We ran DFT-PBEsol on A15 Ti3Ir (Pm-3n, #223) and found that its volume is 15 A^3/atom. Measurements on it find a volume of 15.71 Å³/atom (diffraction).
We ran DFT-PBEsol on rhombohedral sodium niobium oxide (R3c, #161) and found that its G_VRH is 52.80 GPa, its Hill Young's modulus EH is 137.8 GPa, its elastic tensor component C11 is 213.3 GPa, its elastic tensor component C12 is 77.41 GPa, its elastic tensor component C13 is 69.16 GPa and its elastic tensor component C33 is 200.1 GPa.